Simulation summary

crystal  symmetry  system  method  remark  result  experiment
NiPdGe  P4/nmm, no. 129  biaxial ε<sub>∥</sub> = -0.75%, (110) plane  r2SCAN+rVV10  -  density of states within about 0.2 eV of the Fermi level 0.158 states/eV per atom  -
V<sub>2</sub>W<sub>4</sub>CN<sub>5</sub>  P3m1, no. 156  -  DFT-LDA  doubtful: it includes the strain energy of another functional's geometry  formation energy -0.71 eV per atom  -
MoTa<sub>5</sub>  P-3m1, no. 164  -  HSE  -  lowest optical phonon at the zone centre (negative if imaginary) 102.6 cm⁻¹  -
PtZrY  P4/nmm, no. 129  -  r²SCAN  -  theoretical band gap 0.00 eV  -
lanthanum indate (LaInO<sub>3</sub>)  Imma, no. 74  -  rSCAN  -  volume 14.1 Å³ per atom  LaInO3 (Pnma): volume 13.97 Å³/atom (295 K, diffraction)
ZnMgO<sub>2</sub>  P3m1, no. 156  biaxial ε<sub>∥</sub> = +2%, (0001) plane  DFT-LDA  -  energy relative to the unstrained cell 3.938 meV/atom; mean in-plane stress, positive in tension 2.277 GPa  -
Ag2PbSiTe4  I-42m  -  r²SCAN  -  lowest optical phonon at the zone centre (negative if imaginary) 10.30 cm⁻¹  -
PbNb<sub>2</sub>  I4/mmm, no. 139  -  GGA-PBEsol  without LO-TO splitting  highest zone-center phonon frequency 205 cm⁻¹  -
Sc2C  R-3m  -  SCAN  -  density of states within about 0.4 eV of the Fermi level 0.625 states/eV per atom  -
AlIn<sub>2</sub>YN<sub>4</sub>  Cmmm, no. 65  -  GGA-PBEsol  without LO-TO splitting  highest zone-center phonon frequency 595 cm⁻¹  -
InCu  P6/mmm, no. 191  -  r2SCAN+D3(BJ)-ATM  -  volume 18.1 Å³ per atom  -
Ga5PAs4  Imm2  -  PET-MAD-S 1.6 (machine-learned potential)  without LO-TO splitting  highest zone-center phonon frequency 344 cm⁻¹  -
Al<sub>4</sub>YMg  Immm, no. 71  -  LDA (VWN)  -  density of states within about 0.2 eV of the Fermi level 0.369 states/eV per atom  -
Sc3Ru2Tl  P4/mmm  -  rev-vdW-DF2  -  density of states within about 0.2 eV of the Fermi level 0.474 states/eV per atom  -
TiNbSi  Fmmm, no. 69  -  r²SCAN  -  density 5.885 g/cm³; mean distance to the nearest neighbour 2.595 Å; lattice constant a 5.025 Å; lattice constant b 8.664 Å; lattice constant c 8.754 Å; mean distance from the Nb site to its 15 nearest neighbours 3.009 Å  -
calcium zinc oxysulfide (CaZnOS)  P6<sub>3</sub>mc, no. 186  uniaxial strain ∥ [11-20]: -0.75%  r²SCAN  -  mean transverse strain 0.233 %  -